C14H12O8S4 in P-1, #2 was studied in DFT (r2SCAN), where its hole mass (harmonic mean over directions) equals 2.203 m_e.
Within r²SCAN+D3(BJ), C7H9NO2S in P1, #1 (remark: doubtful: the cell isn't fully relaxed) is found to have a volume of 9.4 Å³ per atom. As measured, it has a volume of 10.14 Å³/atom (295 K, diffraction).
GeWS2Se2 in P-3m1, #164 was studied in DFT (r2SCAN), where its density of states within about 0.2 eV of the Fermi level equals 0.208 states/eV per atom.
BaSrZrTaO6 in P4/nmm, #129 ([001], [110] shear strain component = +2.25%) was studied in r²SCAN-L, where its density of states within about 0.4 eV of the Fermi level equals 0.203 states/eV per atom.
Within GW (G₀W₀@LDA), the aluminum indium nitride AlInN2 in P3m1, #156 is found to have a calculated band gap of 2.01 eV. In experiments on Al0.5In0.5N (alloy, wurtzite, P63mc), the optical gap is 2.56 eV (film, sputtered on sapphire, degenerate n-type 10^20-10^21 cm-3, Burstein-Moss shifted).
Within PET-OMat-S (machine-learned potential), the Hf-Ru-Ni compound Hf8Ru3Ni in P4/mmm, #123 is found to have a formation energy of -0.43 eV per atom.
the scandium nitride Sc3N in R-3c, #167 ((10-10) in-plane biaxial strain of -1%) was studied in DFT (r2SCAN), where its volume equals 18.0 Å³ per atom.
Within MACE-MPA-0 (machine-learned potential), CrZr2NbN4 in C2/m is found to have a volume of 11.1 Å³ per atom.
Within DFT (r2SCAN), Rb6H4ClF in C2/m, #12 is found to have a calculated band gap of 3.62 eV.
Sr3NiN2O in P4/mmm, #123 was studied in DFT (r2SCAN), where its hole mass (harmonic mean over directions) equals 0.971 m_e and its largest spin moment on one atom equals 1.064 μB.
Mg2Sn3O8 in C2/m (on the lattice of Mg2Ru3O8) was studied in DFT (r2SCAN), where its shear modulus (Hill average) equals 36.09 GPa, its Young's modulus (Hill average) equals 102.5 GPa, its Poisson's ratio (Hill average) equals 0.420, its longitudinal speed of sound in a polycrystal equals 6.458 km/s and its transverse speed of sound in a polycrystal equals 2.404 km/s.
Hf8Co4As3P in Cm, #8 was studied in DFT (r2SCAN), where its density equals 11.87 g/cm³, its mean distance to the nearest neighbour equals 2.494 Å, its lattice constant a equals 10.48 Å, its lattice constant b equals 7.258 Å, its lattice constant c equals 7.604 Å and its β of the conventional cell equals 111.8 °.